r2SCAN+D3(BJ) run on C₁₈H₁₀Cl₂N₂O₄ (P2₁/c, no. 14), P = 4 GPa finished: volume = 8.7 Å³/atom; vs experiment: C18H10Cl2N2O4 (P21/c) at ambient pressure: volume = 10.73 Å³/atom (305 K, diffraction)
OFR2 run on Ba2Sc2Sn2O (I4/mmm) finished: volume = 26.9 Å³/atom
PET-OMat-S (machine-learned potential) run on CoFe₂Pt₃ (P2/m, no. 10) finished: volume = 13.8 Å³/atom
GFN1-xTB (tight binding) run on GeSi₃ (P3m1, no. 156) finished: volume = 22.6 Å³/atom
MS-PBEl run on HgMg₄S₅ (R3̄m, no. 166) finished: volume = 18.7 Å³/atom
PET-OMat-S (machine-learned potential) run on Heusler Co₂MnSi, +2.4% biaxial strain parallel to (001) finished: volume = 11.4 Å³/atom; vs experiment: unstrained Co2MnSi (Fm-3m): volume = 11.09 Å³/atom (diffraction)
PBEsol run on HfV3O6 (R-3) finished: volume = 11.7 Å³/atom
r2SCAN run on arsenopyrite-type IrN₂ finished: volume = 9.3 Å³/atom
vdW-DF2 run on Fe₃Ta₂V (R3̄m, no. 166), +1.5% biaxial strain parallel to (0001) finished: volume = 14.3 Å³/atom
PET-OMat-S (machine-learned potential) run on LiNCO (R3m) finished: volume = 11.2 Å³/atom
LDA run on V4AuAlC2 (P-6m2) finished: volume = 11.6 Å³/atom
r2SCAN run on Au₂Nb (P6/mmm, no. 191), +3% biaxial strain parallel to (0001) finished: volume = 18.1 Å³/atom; vs experiment: unstrained Au2Nb (P6/mmm): volume = 16.89 Å³/atom (diffraction)